DFT results

When RuTe2 (Pa-3) is measured, the highest zone-centre phonon is 247 cm⁻¹ (single crystal, 80 K, far-infrared reflectance peak). We ran DFT (PBEsol) on marcasite-type RuTe2 [Pnnm] (remark: without LO-TO splitting) and found that its ω_max(Γ) is 246 cm^-1.

When YScGa2N4 [#99] (lattice fixed to that of YScIn2N4) is calculated with r2SCAN meta-GGA, the hole effective mass (harmonic mean over directions) is 0.329 mₑ.

We ran DFT (PBEsol) on Al3N2P [P3m1] and found that its ρ_0λ within the basal plane is 27.45 10⁻¹⁶ Ω m², its ρλ figure of merit for c-axis transport is 49.42 10⁻¹⁶ Ω m², its Poisson's ratio (Voigt–Reuss–Hill average) is 0.313, its Vickers hardness predicted by an empirical model is 8.266 GPa, its speed of sound (longitudinal, polycrystalline) is 8.277 km/s and its transverse elastic wave velocity in the polycrystal is 4.316 km/s.

When TiTaNb2 [#225] is calculated with PET-MAD-S 1.6 (machine-learned potential), the volume is 17.9 Å^3/atom.

Experimentally, Sn (I41/amd) has a volume of 27.06 Å³/atom (298 K, diffraction). When Sn [#64] is calculated with WC, the volume is 30.3 Å^3/atom.

We ran r2SCAN meta-GGA on Hf2TaC3 [#164] and found that its lowest optical phonon frequency at Γ (imaginary shown as negative) is 99.41 cm^-1.

Experimentally, unstrained PbTiO3 (P4mm) has a C11 of 235 GPa (single crystal, Brillouin scattering), a C12 of 101 GPa (Brillouin scattering), a C13 of 77 GPa (single crystal, Brillouin scattering), a C33 of 105 GPa (single crystal, Brillouin scattering) and a C44 of 71 GPa (single crystal, Brillouin scattering). When tetragonal PbTiO3 [#99] (+2.4% biaxial strain parallel to (001)) is calculated with DFT (PBEsol), the elastic constant C11 is 228.9 GPa, the elastic constant C12 is 91.24 GPa, the elastic constant C13 is 68.12 GPa, the elastic constant C33 is 91.87 GPa and the elastic constant C44 is -147.4 GPa.

Measurements on unstrained CaO (Fm-3m) find a density of 3.4 g/cm³ (298 K). Measurements on unstrained CaO (fcc, Fm-3m) find a = 4.81 Å (298 K). When rock-salt CaO [Fm-3m] (+0.8% uniaxial strain along [111]) is calculated with DFT (PBEsol), the lattice parameter a is 4.783 Å, the theoretical density is 3.404 g cm⁻³, the average nearest-neighbour interatomic distance is 2.392 Å, the smallest first-neighbour distance of calcium is 2.392 Å, the distance from Ca to its farthest first-shell neighbor is 2.392 Å and the mean transverse normal strain is -0.179 %.